Computed values

Calculations on tetragonal SrPd2H3 (I4/mmm, no. 139) with r²SCAN yield a formation energy of -0.46 eV/atom.
Calculations on orthorhombic YSc2Se3Cl3 (Pmmn, no. 59) with r2SCAN+rVV10, averaged at 300 K yield a mean hole mass of 0.65 mₑ.
With r²SCAN, we obtain for hexagonal LaMgIr (P-62m, no. 189) a volume of 22.5 Å³/atom.
Calculations on Rb2KSiHS3 (Cm) with LDA yield a formation energy of -1.05 eV/atom.
Calculations on orthorhombic K2GeAs2 (Ibam, no. 72) with DD-r2SCANH with spin-orbit coupling yield a computed band gap of 1.96 eV.
With r²SCAN, we obtain for orthorhombic Ba3O2(O2) (Imm2, no. 44) a largest coupling of a longitudinal thickness vibration of 5.8 %, a largest longitudinal piezoelectric strain coefficient of 10.9 pC/N, a largest longitudinal piezoelectric stress coefficient of 1.03 C/m², a largest transverse coefficient e31,f of a clamped film of 0.53 C/m², a largest longitudinal piezoelectric voltage coefficient of 67.5 mV m/N and a largest harvesting figure e31,f²/ε of 1.7 GPa.
With r²SCAN, we obtain for orthorhombic Zr3HgAl (Cmmm, no. 65) a logarithmic mean energy of the phonons that couple in r2SCAN of 14.0 meV, a London penetration depth without defects in r2SCAN of 85 nm, a coherence length without defects in r2SCAN of 283 nm, a spread of the superconducting gap over the Fermi surface in r2SCAN of 36 % and a product of λ and the phonons' mean square energy in r2SCAN of 140 meV².
With PBEsol, we obtain for orthorhombic Rb2Au2Cd (Immm, no. 71) a resistivity at 300 K of a square wire 8 nm wide of 19.5 μΩ cm.
Calculations on orthorhombic TaNS (Pmmn, no. 59) with r²SCAN yield a formation energy of -1.18 eV/atom.
Calculations on tetragonal CdIn2S4 (I-4, no. 82) with r²SCAN yield a hole mass in the heaviest direction of 1.26 mₑ, a holes' distance to the next band at their edge of 0.00 eV, a least vertical distance from the electrons' band to the next, near its edge of 1.82 eV, a holes' least distance to the next band, among the states near their edge of 0.00 eV, a distance from the electrons' edge to the other spin's of 0.00 eV and a distance from the holes' edge to the other spin's of 0.00 eV. In experiments on CdIn2S4 (Fd-3m), the hole mass is 0.3 m_e.
With r²SCAN, we obtain for KNaCl2 (Imma) an electronic permittivity of 2.32, a lowest optical vibration at Γ of 46 cm⁻¹, a highest vibration at Γ, with the longitudinal shift of 243 cm⁻¹ and a frequency of Na in step with its own copies of 119 cm⁻¹.
Calculations on orthorhombic K2CuAuI4 (Fmm2, no. 42) with r2SCAN+rVV10 yield an energy above competing phases of 70 meV/atom.
With r2SCAN+rVV10, we obtain for monoclinic Hg5Cl4 (C2/m, no. 12) a formation energy of -0.59 eV/atom.
Calculations on hexagonal DyIr3B2 (P6/mmm, no. 191) with PBEsol yield a logarithmic mean energy of the phonons that couple of 10.5 meV, a London penetration depth without defects of 60 nm, a coherence length without defects of 81 nm, a spread of the superconducting gap over the Fermi surface of 95 % and a product of λ and the phonons' mean square energy of 407 meV².
Calculations on BaMg2F6 (P4/mmm) with r²SCAN yield an electronic permittivity of 2.05, a lowest optical vibration at Γ of 120 cm⁻¹ and a highest vibration at Γ, with the longitudinal shift of 700 cm⁻¹.
With HSE06, we obtain for AlSeF (P-6m2) a computed least direct gap of 1.92 eV.
Calculations on monoclinic NaBiTi2O6 (Pc, no. 7) with r²SCAN yield a density of 5.99 g/cm³, an energy above competing phases of 2 meV/atom and a cohesive energy of 5.63 eV/atom. When Na0.5Bi0.5TiO3 (alloy, rhombohedral perovskite, R3c) is measured, the density is 6.01 g/cm³ (ceramic, X-ray density, powder XRD Rietveld).
With r²SCAN, we obtain for LiCuS (P4/nmm) a density of 4.07 g/cm³, an energy above competing phases of 34 meV/atom and a cohesive energy of 3.64 eV/atom.
Calculations on BaTaS3 (P63/mmc) with vdW-DF-cx yield a magnetic moment of 0.00 μB/atom.
Calculations on TbNi2As2 (I4/mmm) with r²SCAN yield a volume of 15.9 Å³/atom.
Calculations on HgZn3Se4 (Pmm2) with HSE06 yield a computed band gap of 1.53 eV.
Calculations on monoclinic LiGaF4 (P21/c, no. 14) with r²SCAN yield a shear modulus of 41.6 GPa and a Young's modulus of 104 GPa.
Calculations on monoclinic K2As2P (C2/m, no. 12) with PBE yield a formation energy of -0.36 eV/atom.
With r²SCAN, we obtain for cubic BiTe (Fm-3m, no. 225) a formation energy of -0.06 eV/atom. As measured, BiTe (P-3m1) has a formation enthalpy of -34 kJ/mol (298 K, EMF of concentration cells).